Compound, Symmetry, Method, Remark, Result, experiment
CsAuO, "I4/mmm, no. 139", r2SCAN, -, calculated smallest direct gap 1.64 eV, -
Dion–Jacobson perovskite RbSr2Nb3O10, -, HSE06, -, calculated smallest direct gap 3.35 eV, -
(HClO)(Cl2)·H2O, "Cm, no. 8", rev-vdW-DF2, -, calculated smallest direct gap 2.37 eV, -
sodium sulphide (Na2S), "P-62m, no. 189", HSE06, -, calculated smallest direct gap 2.98 eV, -
CsNiCl3-type caesium cadmium bromide, -, HSEsol, -, calculated smallest direct gap 4.10 eV; mass density 4.71 g/cm^3; energy relative to the most stable decomposition products -16 meV/atom, "optical gap = 4.1 eV (experimental value quoted from earlier work), density = 4.77 g/cm³ (hexagonal)"
Tl2TeBr6, "P4/mnc, no. 128", HSE06, -, calculated smallest direct gap 2.84 eV, optical gap = 2.06 eV (optical)
iridium hexafluoride (IrF6), "R-3, no. 148", r2SCAN, -, calculated smallest direct gap 1.51 eV, -
RbAuTe, "Cmcm, no. 63", HSE06, -, calculated smallest direct gap 2.85 eV, -
RbVWCl6, "P3m1, no. 156", r2SCAN+U, -, calculated smallest direct gap 3.23 eV, -
BaYAgTe3, "Cmcm, no. 63", HSE06, -, calculated smallest direct gap 1.66 eV, -
Ca3Ge2O4Te3, "R3m, no. 160", r2SCAN+rVV10, -, calculated smallest direct gap 1.77 eV, -
K2MgCl4, "I4/mmm, no. 139", HSE06, -, calculated smallest direct gap 6.52 eV, -
NaCrF3, Cc, HSE06, -, calculated smallest direct gap 3.49 eV, -
MgSnN2, I-42d, HSE06, -, calculated smallest direct gap 2.18 eV, "MgSnN2 (alloy, Fm-3m): band gap = 2.3 eV"
CuGaTe2, P-4m2, r2SCAN+rVV10, -, calculated smallest direct gap 0.24 eV, CuGaTe2 (I-42d): band gap = 1.24 eV (at about 300 K)
Rb2CaVF6, "Fm-3m, no. 225", r2SCAN+U, -, calculated smallest direct gap 2.71 eV, -
Cs2AsF5, "I4mm, no. 107", HSE06, -, calculated smallest direct gap 6.19 eV, -
AgScP2S6, "P-31c, no. 163", HSE06, -, calculated smallest direct gap 3.06 eV, -
LiNdSe2, P3m1, HSE06, 4f levels left out, calculated smallest direct gap 3.33 eV, -
Ba3Ti2O7, "Fmm2, no. 42", HSE06, -, calculated smallest direct gap 4.03 eV, -
RbGeF3, "R3m, no. 160", PBE, -, calculated smallest direct gap 4.15 eV, -
Rb2CuInCl6, "R-3m, no. 166", HSE06, -, calculated smallest direct gap 1.92 eV, -
CsPrCdTe3, "Cmcm, no. 63", HSE06, 4f levels left out, calculated smallest direct gap 2.26 eV, -
Ba2CuF6, "Cmce, no. 64", HSE06, -, calculated smallest direct gap 4.62 eV, -